| Formula | Space group | Case | Method | Remark | Result | measured |
|---|---|---|---|---|---|---|
| BaMg4Ge3 | P4/mmm | neutral Ge vacancy (5-fold site), 32-atom cell | DFT-LDA | - | average DOS within approximately ±0.4 eV of the Fermi level 0.190 states/eV per atom | - |
| Rh<sub>2</sub>In<sub>2</sub>Sn | P4/mbm | (100)-oriented surface, film thickness 7.1 Å | GGA-PBEsol | - | WF 4.54 eV | - |
| Mn3FeB4 | Pm | - | MACE-MPA-0 (machine-learned potential) | - | E<sub>form</sub> -0.50 eV per atom | - |
| Ir2Co5 | R-3m | - | PBEsol+DMFT | - | largest lasting magnetic moment of any d shell in the paramagnetic regime 0.795 μ_B; largest instantaneous d-shell magnetic moment 1.632 μ_B; effective mass enhancement 1.955 | - |
| In<sub>3</sub>Ga<sub>2</sub>Te<sub>3</sub>Se<sub>2</sub> | I4/mmm | (100)-oriented surface, film thickness 8.3 Å | optPBE-vdW | doubtful | WF 4.85 eV | - |
| NbRhAl2 | P4/mmm | - | PET-OMAD-S (machine-learned potential) | - | second-order elastic constant C<sub>44</sub> 114.5 GPa; ν<sub>VRH</sub> 0.288; polycrystalline longitudinal elastic wave velocity v<sub>l</sub> 6.202 km s⁻¹; transverse elastic wave velocity in the polycrystal 3.382 km s⁻¹; Θ<sub>D</sub> (elastic) 457.8 K | - |
| Nb<sub>2</sub>MoAl<sub>3</sub>N<sub>6</sub> | P3m1 | neutral H<sub>i</sub>, 48-site supercell | r²SCAN+rVV10 | doubtful: the cells may differ in a second way, such as a distortion that only some of them made, so their differences needn't come from the stated change | average DOS within approximately ±0.4 eV of the Fermi level 0.345 states/eV per atom | - |
| ordered InSe<sub>0.75</sub>S<sub>0.25</sub> | P-3m1 | neutral V<sub>Se</sub> (site 2 of 3), 48-atom supercell, referenced to the pure elements | HSE06+D3(BJ) | doubtful: it includes the strain energy of another functional's geometry | formation enthalpy 2.81 eV | - |
| In<sub>2</sub>MnZr<sub>2</sub>Se<sub>6</sub> | C2/m | (110)-oriented surface, film thickness 10.9 Å | GGA-PBEsol | - | net spin moment 0.45 Bohr magnetons per atom | - |
| Ca4MgAg | P4/mmm | - | HSE06 hybrid DFT | - | second-order elastic constant C<sub>33</sub> 30.59 GPa; second-order elastic constant C<sub>44</sub> 16.29 GPa; ν<sub>VRH</sub> 0.285 | - |
| In<sub>3</sub>AsSb<sub>2</sub> | P1 | Mg<sub>In</sub> (next to 3 As, 2 In and 1 Sb), 1-in-18 replacement | GGA-PBEsol | doubtful | substitution energy -0.61 eV | - |
| FeBi<sub>2</sub> | I4/mcm | (101)-oriented surface, film thickness 4.4 Å | HSE12 | - | average DOS within approximately ±0.2 eV of the Fermi level 0.278 states/eV per atom; degree of spin polarisation around E<sub>F</sub> 23.27 % | - |
| NaCaP | F-43m | (110)-oriented surface, film thickness 9.5 Å | TASK | - | calculated minimum direct band gap 2.993 eV | - |
| LaHf<sub>2</sub>Zn<sub>9</sub> | R-3m | - | GGA-PBEsol | - | average DOS within approximately ±0.4 eV of the Fermi level 0.654 states/eV per atom | - |
| USiSe | I4/mmm | neutral V<sub>Si</sub>, 30-atom supercell, referenced to the pure elements | GGA-PBEsol | - | formation enthalpy 2.14 eV | - |
| CuBiS<sub>2</sub> | Fdd2 | (100)-oriented surface, film thickness 7.6 Å | HSE06 hybrid DFT | - | calculated band gap 1.94 eV | bulk CuBiS2 (Pnma): band gap 1.65 eV |
| Mn<sub>2</sub>IrPtSn<sub>2</sub> | P-4m2 | - | WC | doubtful | net spin moment 1.19 Bohr magnetons per atom | MnPt0.5Ir0.5Sn (alloy, cubic half-Heusler, F-43m): saturation moment per atom 0.9267 μB (5 K, SQUID-VSM isothermal magnetisation) |
| Pt<sub>2</sub>Ag<sub>3</sub> | R-3m | - | optB88-vdW | doubtful: it includes the strain energy of another functional's geometry | E<sub>form</sub> -0.02 eV per atom | - |
| SrLaAuGe | F-43m | - | GGA-PBEsol | - | bulk modulus K 59 GPa | - |
| Ga3AlP2Sb2 | P3m1 | (11-20) surface, 4.1 Å film | PET-OMAD-S (machine-learned potential) | - | E<sub>surf</sub> 0.48 J/m^2 | - |
| InBi | P4/nmm | Zr substituting for In, 1 in 16 | r2SCAN meta-GGA | doubtful: it includes the strain energy of another functional's geometry | substitution energy 0.65 eV | - |
| Sr<sub>2</sub>Pt<sub>3</sub>Zn<sub>4</sub>In | C222 | Ni<sub>Zn</sub> (site 1 of 3), 1-in-12 replacement | GGA-PBEsol | - | unit-cell parameter a 5.850 angstrom; cell length b 5.896 angstrom; lattice parameter c 11.38 angstrom; mean dopant-site bond length (CN = 4) 2.536 angstrom; atomic volume change ΔΩ/Ω<sub>0</sub> -0.872 % | - |
| Nb<sub>13</sub>W<sub>3</sub> | Amm2 | neutral V<sub>Nb</sub> (site 2 of 7), 32-atom supercell, Nb-rich conditions | GGA-PBEsol | - | formation enthalpy 3.16 eV | - |
| Hf<sub>2</sub>ZnC | R-3m | (11-20)-oriented surface, film thickness 8.1 Å | DFT-LDA | - | WF 3.06 eV | - |
| Ca<sub>2</sub>Ni | Cmcm | (001)-oriented surface, film thickness 7.9 Å | HISS | - | average DOS within approximately ±0.2 eV of the Fermi level 0.629 states/eV per atom | - |
| AlFe<sub>9</sub>Si<sub>6</sub> | C2/m | dopants far apart | r2SCAN meta-GGA | doubtful | total spin magnetic moment of the cell 30.4 μ_B; pair interaction energy (negative = attractive) 0.041 eV | - |
| Mo<sub>5</sub>Sn | Cmmm | - | r2SCAN meta-GGA | - | unit-cell parameter a 4.482 angstrom; cell length b 13.48 angstrom; lattice parameter c 3.254 angstrom; ρ<sub>calc</sub> 10.11 g/cm³; average nearest-neighbor distance 2.726 angstrom; average nearest-neighbor distance around Mo (CN = 8) 2.764 angstrom | - |
| Na5InS4 | P21/m | (100) surface, 13.4 Å film | EV93 | - | ionization potential 3.96 eV | - |
| ordered AlSb<sub>0.75</sub>P<sub>0.25</sub> | P-43m | - | HSE06 hybrid DFT | - | calculated largest gap near E<sub>F</sub> 1.491 eV; calculated energy of the lowest unoccupied state relative to the highest occupied state 1.491 eV | - |
| Sc<sub>3</sub>Pt<sub>2</sub>In | P4/mmm | - | r²SCAN+SOC | doubtful: it includes the strain energy of another functional's geometry | E<sub>form</sub> -1.05 eV per atom | - |
| ScTiPd6 | P4/mmm | neutral Pd-on-Ti antisite, 32-atom cell | r2SCAN meta-GGA | doubtful | average DOS within approximately ±0.4 eV of the Fermi level 0.724 states/eV per atom | - |
| Cr<sub>2</sub>FeAl | F-43m | - | r2SCAN meta-GGA | doubtful | maximum site-projected spin moment 2.887 μ_B | - |